First-principles data

Q: What does r²SCAN give for ZrNb2CN2 in Immm?
A: The formation energy is -1.27 eV/atom.

Task: estimate the r²SCAN result for the (001) surface of rock-salt BaS in Fm-3m (16.1 Å film).
Answer: E_vac − E_CBM 1.95 eV
Experiment gives BaS (cubic, Fm-3m) an electron affinity of 0.84 eV (800 K).

Task: estimate the PBE0@PBE result for the (10-10) surface of wurtzite CdS in P63mc (7.2 Å film).
Answer: calculated band gap 3.24 eV
As measured, bulk CdS (hexagonal, P63mc) has a band gap of 2.42 eV.

Q: What does PET-OMat-S (machine-learned potential) give for a neutral Mn vacancy in MnNi2Si in Fm-3m (32-atom cell, from the pure elements)?
A: The formation energy E_f is 0.68 eV.

Task: estimate the PBE result for an alpha-CuInSe2(110) slab (6.2 Å film).
Answer: E_vac − E_CBM 4.33 eV
As measured, CuInSe2 (I-42d) has an electron affinity of 4.6 eV.

Q: What does PBE give for a neutral zinc vacancy in ZnMn2Se4 in I4_1/amd (28-atom cell, from the pure elements)?
A: The formation energy E_f is 0.90 eV.

Task: estimate the PBEsol result for a (001) film of HfC (about 12 Å thick).
Answer: unit-cell edge length a 3.256 Å, mean nearest-neighbor separation 2.265 Å and thickness d from the bottommost to the topmost atom 9.278 Å

Task: estimate the RPBE result for the (010) surface of Ba3Cd2As4 in C2/m (7.0 Å film) (remark: doubtful: it includes the strain energy of another functional's geometry).
Answer: specific surface energy 0.64 J/m2

Task: estimate the PBEsol result for Nb2CN in Pnnm.
Answer: electronic density of states near the Fermi level (within about 0.4 eV) 0.414 states/eV per atom

Task: estimate the LDA result for HfZrTaSe6 in Cm.
Answer: electronic density of states near the Fermi level (within about 0.2 eV) 0.329 states/eV per atom

Q: What does PBE give for a tungsten-on-titanium substitution in B2 TiRu (6.25% W)?
A: The electronic density of states near the Fermi level (within about 0.4 eV) is 0.386 states/eV per atom.

Q: What does PBE+D3(BJ) give for a sheet of CuCl in P4_2/ncm (3 layers)?
A: The energy of cleavage is 0.27 J/m2.

Q: What does PBE give for a neutral oxygen vacancy (next to 2 Ge and 1 Hf) in ordered Hf0.5Ti0.5GeO4 in Immm (36-atom cell, from the pure elements) (remark: doubtful: it includes the strain energy of another functional's geometry)?
A: The formation energy E_f is 3.99 eV.

Q: What does PBEsol give for Ga3AlAsP2Sb in Aem2?
A: The calculated max. energy gap near E_F is 0.438 eV and the calculated highest occupied to lowest unoccupied eigenvalue gap is 0.438 eV.

Q: What does PBE give for BP in R-3m?
A: The formation energy is -0.33 eV/atom.
In experiments on BP (F-43m), the formation enthalpy is -115.5 kJ/mol (298 K, fluorine combustion calorimetry).

Q: What does r²SCAN+D3(BJ) give for a sheet of MgSn5O6 in Pmm2 (1 layer)?
A: The calculated direct gap E_g,dir is 3.102 eV.

Q: What does PET-OMat-S (machine-learned potential) give for Al substituting for Ge (site 6 of 6) in Sn2Ge3 in Cm (1 in 18)?
A: The energy of substitution is 0.17 eV.

Task: estimate the HSE06@PBE result for a Li4AlTaO6(010) slab in Amm2 (10.3 Å film).
Answer: E_vac − E_CBM 1.15 eV

Q: What does PBEsol give for a Ba2S3(110) slab in I4_1md (4.2 Å film)?
A: The E_vac − E_VBM is 4.23 eV.

Q: What does vdW-DF-cx give for a neutral Te vacancy in PtSeTe in P3m1 (27-atom cell)?
A: The electronic density of states near the Fermi level (within about 0.4 eV) is 0.372 states/eV per atom.

Task: estimate the LDA result for a NaLi2H3(10-10) slab in P-3m1 (10.5 Å film).
Answer: calculated direct gap E_g,dir 2.763 eV

Task: estimate the r²SCAN result for ordered TiTa0.5Nb0.5Ru2 in P4/mmm (remark: doubtful).
Answer: electronic density of states near the Fermi level (within about 0.4 eV) 0.749 states/eV per atom

Task: estimate the PBE result for an ordered Ga0.25In0.75As(11-20) slab in R3m (4.3 Å film).
Answer: E_vac − E_CBM 3.64 eV

Task: estimate the r²SCAN+SOC result for a neutral selenium vacancy in a sheet of Hf3SnSe2S6 (36-atom cell, from the pure elements) (remark: doubtful: it includes the strain energy of another functional's geometry).
Answer: formation energy E_f 1.44 eV

Q: What does PBEsol give for Mg2AlIn in P2/m?
A: The electronic density of states near the Fermi level (within about 0.4 eV) is 0.394 states/eV per atom.

Q: What does PBEsol give for a neutral zinc vacancy in ordered Hg0.5Zn0.5Te in R3m (under +2.4% of biaxial strain in the (0001) plane ({111} on the underlying cubic axes), 28-atom cell)?
A: The M_tot per cell is 0.034 μB and the max. atomic spin moment m_s is 0.003 μB.

Q: What does LDA give for a sheet of CdPbO2 in P4mm (4 layers) (remark: doubtful)?
A: The E_vac − E_CBM is 2.90 eV.

Task: estimate the PBE result for an antimony-on-germanium substitution in a sheet of GeS (12.5% Sb) (remark: doubtful: the moment doesn't fit the electron count, so bands are partly filled on this k-mesh).
Answer: M_tot per cell 0.555 μB and max. atomic spin moment m_s 0.267 μB

Q: What does RPBE give for a neutral palladium vacancy in IrPdGe in P4/nmm (24-atom cell) (remark: doubtful: the average over energy may be far from the value at the Fermi level itself, and can even change the other way)?
A: The electronic density of states near the Fermi level (within about 0.4 eV) is 0.663 states/eV per atom.

Q: What does WC give for 4H-Ba0.5Sr0.5MnO3 (remark: not the ground state; doubtful: it includes the strain energy of another functional's geometry)?
A: The formation energy is -2.33 eV/atom.

Q: What does PBEsol give for the (001) surface of Cd2P3I in C2/c (3.7 Å film)?
A: The E_vac − E_VBM is 4.91 eV.

Task: estimate the LDA result for a neutral S vacancy (site 1 of 2) in Pb5S3Se2 in C2/m (30-atom cell, from the pure elements) (remark: doubtful: it includes the strain energy of another functional's geometry).
Answer: formation energy E_f 2.50 eV